Simulation summary

3R-AgAlO2
functional: mBJ
theoretical largest energy gap near the Fermi level: 2.251 eV
theoretical energy separation between the highest filled and lowest empty states: 2.251 eV
measured: band gap 3.2 eV (3-layer polytype, powder, diffuse reflectance)

Al2S3 (space group C2/m), neutral S vacancy (site 2 of 3), 60-atom cell
functional: HSE06
theoretical largest energy gap near the Fermi level: 1.814 eV
theoretical energy separation between the highest filled and lowest empty states: 1.814 eV
measured: undoped Al2S3 (P61): band gap 4.1 eV

ScIn6AlN8 (space group C2/m), Cd substituting for In (site 2 of 3), 1 in 12
functional: HSE06
theoretical largest energy gap near the Fermi level: 1.109 eV
theoretical energy separation between the highest filled and lowest empty states: 0.000 eV
highest spin magnetic moment among all atomic sites: 0.138 μB

trigonal BaZnS2O8 (space group P-3, trigonal)
functional: PBEsol+U
theoretical largest energy gap near the Fermi level: 5.265 eV
theoretical energy separation between the highest filled and lowest empty states: 5.265 eV

monoclinic CaAl2O4 (space group P21/m, monoclinic), Rh incorporated on the Al sublattice (site 2 of 2), 1/8 substitution
functional: HSE06
theoretical largest energy gap near the Fermi level: 4.761 eV
theoretical energy separation between the highest filled and lowest empty states: 4.761 eV

monoclinic Cd3Hg4ZnS8 (space group Pm, monoclinic), neutral vacancy on the S sublattice (site 4 of 8), 32-atom supercell
functional: HSE06
theoretical largest energy gap near the Fermi level: 1.857 eV
theoretical energy separation between the highest filled and lowest empty states: 1.857 eV

rhombohedral Sr2CuO2Cl (space group R-3m, rhombohedral)
functional: HSE06
theoretical largest energy gap near the Fermi level: 4.125 eV
theoretical energy separation between the highest filled and lowest empty states: 4.125 eV

orthorhombic CsRbAuP (space group Amm2, orthorhombic), S incorporated on the P sublattice (6-fold site), 1/8 substitution
functional: r2SCAN+D3(BJ)
theoretical largest energy gap near the Fermi level: 0.902 eV
theoretical energy separation between the highest filled and lowest empty states: 0.000 eV

GeSe2 (space group C2/m), Bi substituting for Se, 1 in 24
functional: HSE06+D3(BJ)
remark: doubtful: it relaxed to a cell whose proportions differ from the given one's by over 8%
theoretical largest energy gap near the Fermi level: 1.113 eV
theoretical energy separation between the highest filled and lowest empty states: 0.000 eV
measured: undoped GeSe2 (amorphous): optical gap 2.2 eV (optical absorption)

clinopyroxene CaZnGe2O6 (space group C2/c, monoclinic), Si incorporated on the Ge sublattice, 1/8 substitution
functional: HSE06
remark: doubtful: the cell isn't fully relaxed
theoretical largest energy gap near the Fermi level: 4.700 eV
theoretical energy separation between the highest filled and lowest empty states: 4.700 eV

rhombohedral SnHgSe2 (space group R3m, rhombohedral)
functional: RS-DDH
theoretical largest energy gap near the Fermi level: 0.748 eV
theoretical energy separation between the highest filled and lowest empty states: 0.748 eV

Tl4SiS4 (space group Cc), Hg substituting for Tl (site 1 of 4), 1 in 16
functional: r2SCAN+rVV10
theoretical largest energy gap near the Fermi level: 1.137 eV
theoretical energy separation between the highest filled and lowest empty states: 0.263 eV
measured: undoped Tl4SiS4 (phase not stated): band gap 2.2 eV

orthorhombic LaCuHf2N4 (space group Cmcm, orthorhombic)
functional: r2SCANh
theoretical largest energy gap near the Fermi level: 1.022 eV
theoretical energy separation between the highest filled and lowest empty states: 1.022 eV

orthorhombic InAl4N5 (space group Imm2, orthorhombic), neutral native Al interstitial, 50-atom supercell
functional: HSE06
theoretical largest energy gap near the Fermi level: 2.168 eV
theoretical energy separation between the highest filled and lowest empty states: 0.000 eV
measured: Al0.8In0.2N (alloy, P63mc): band gap 4.44 eV (film, in the basal plane, 300 K, spectroscopic ellipsometry)

triclinic In4Ga3As7 (space group P1, triclinic)
functional: HISS
theoretical largest energy gap near the Fermi level: 1.073 eV
theoretical energy separation between the highest filled and lowest empty states: 1.073 eV

monoclinic Li3SbO4 (space group P2/c, monoclinic), S incorporated on the O sublattice (6-fold site), with 6.25% sulfur
functional: HSE06
theoretical largest energy gap near the Fermi level: 3.544 eV
theoretical energy separation between the highest filled and lowest empty states: 3.544 eV

monoclinic HfSn3S8 (space group Pm, monoclinic), Nb incorporated on the Sn sublattice (site 2 of 3), 1/6 substitution
functional: HSE06+D3(BJ)
remark: doubtful: a missing or small moment may come from starting with too little spin, or none
theoretical largest energy gap near the Fermi level: 0.328 eV
theoretical energy separation between the highest filled and lowest empty states: 0.000 eV
M_tot per cell: 0.000 μB
highest spin magnetic moment among all atomic sites: 0.000 μB

monoclinic KBr2Cl (space group Cm, monoclinic)
functional: PBEsol
theoretical largest energy gap near the Fermi level: 2.023 eV
theoretical energy separation between the highest filled and lowest empty states: 2.023 eV

trigonal SrCu2GeS4 (space group P3221, trigonal), neutral H interstitial defect, 24-atom supercell
functional: DD-r2SCANH
theoretical largest energy gap near the Fermi level: 1.774 eV
M_tot per cell: 1 μB
highest spin magnetic moment among all atomic sites: 0.228 μB
measured: undoped SrCu2GeS4 (trigonal): band gap 2.8 eV

rhombohedral CsRb2Ag3Bi2 (space group R-3m, rhombohedral), neutral vacancy on the Rb sublattice, 32-atom supercell
functional: HSE06
theoretical largest energy gap near the Fermi level: 1.230 eV
theoretical energy separation between the highest filled and lowest empty states: 0.000 eV

SnPtO4 (space group I41md), Fe substituting for Pt, 25% Fe
functional: r2SCAN
remark: doubtful: the moment doesn't fit the electron count, so bands are partly filled on this k-mesh
theoretical largest energy gap near the Fermi level: 0.717 eV
theoretical energy separation between the highest filled and lowest empty states: 0.000 eV

monoclinic SbS2 (space group C2/m, monoclinic), Te incorporated on the S sublattice (site 1 of 4), with 6.25% tellurium
functional: SCAN0
remark: doubtful: the cells may differ in a second way, such as a distortion that only some of them made, so their differences needn't come from the stated change
theoretical largest energy gap near the Fermi level: 2.442 eV
theoretical energy separation between the highest filled and lowest empty states: 2.442 eV

Sr3La4O9 (space group R3), neutral Sr-on-La antisite (site 2 of 4), 32-atom cell
functional: HLE16
theoretical largest energy gap near the Fermi level: 1.994 eV
theoretical energy separation between the highest filled and lowest empty states: 0.000 eV

perovskite SrHfS3 (space group Pnma, orthorhombic)
functional: HSE12
theoretical largest energy gap near the Fermi level: 2.583 eV
theoretical energy separation between the highest filled and lowest empty states: 2.583 eV

β-GaS, In incorporated on the S sublattice, 1/16 substitution
functional: rev-vdW-DF2
theoretical largest energy gap near the Fermi level: 0.362 eV
theoretical energy separation between the highest filled and lowest empty states: 0.000 eV
measured: undoped GaS (P63/mmc): band gap 2.5 eV

trigonal Ga2AlPAs2 (space group P3m1, trigonal), neutral vacancy on the As sublattice (site 3 of 4), 48-atom supercell
functional: M08-HX
theoretical largest energy gap near the Fermi level: 0.785 eV
theoretical energy separation between the highest filled and lowest empty states: 0.000 eV

chalcopyrite CuGaTe2, neutral vacancy on the Cu sublattice, 32-atom supercell
functional: r2SCAN
theoretical largest energy gap near the Fermi level: 0.900 eV
theoretical energy separation between the highest filled and lowest empty states: 0.000 eV
measured: undoped CuGaTe2 (I-42d): band gap 1.24 eV (at about 300 K)

triclinic SrV4O10 (space group P-1, triclinic), Ni incorporated on the vanadium sublattice (site 3 of 4), 1/8 substitution
functional: r2SCANh
remark: doubtful
theoretical largest energy gap near the Fermi level: 1.241 eV

GeSe (space group Cm), neutral Cu interstitial, 30-atom cell
functional: WC
theoretical largest energy gap near the Fermi level: 0.531 eV
theoretical energy separation between the highest filled and lowest empty states: 0.000 eV
measured: undoped GeSe (Pnma): band gap 1.2 eV (optical)

rhombohedral IrTe6Br3 (space group R-3c, rhombohedral), Pd incorporated on the Ir sublattice, 1/4 substitution
functional: r2SCAN+rVV10
theoretical largest energy gap near the Fermi level: 1.075 eV
theoretical energy separation between the highest filled and lowest empty states: 0.000 eV

Mo2SSeTe2 (space group Pm), neutral S-on-Mo antisite (next to 1 S, 1 Se and 4 Te), 36-atom cell
functional: HSE06
remark: doubtful
theoretical largest energy gap near the Fermi level: 0.446 eV

triclinic NaAuI4O12 (space group P1, triclinic), Mo incorporated on the I sublattice (site 2 of 4), 1/8 substitution
functional: HISS
theoretical largest energy gap near the Fermi level: 2.575 eV
theoretical energy separation between the highest filled and lowest empty states: 2.575 eV
M_tot per cell: 1 μB
highest spin magnetic moment among all atomic sites: 0.603 μB
measured: undoped NaAuI4O12 (P1): band gap 2.6 eV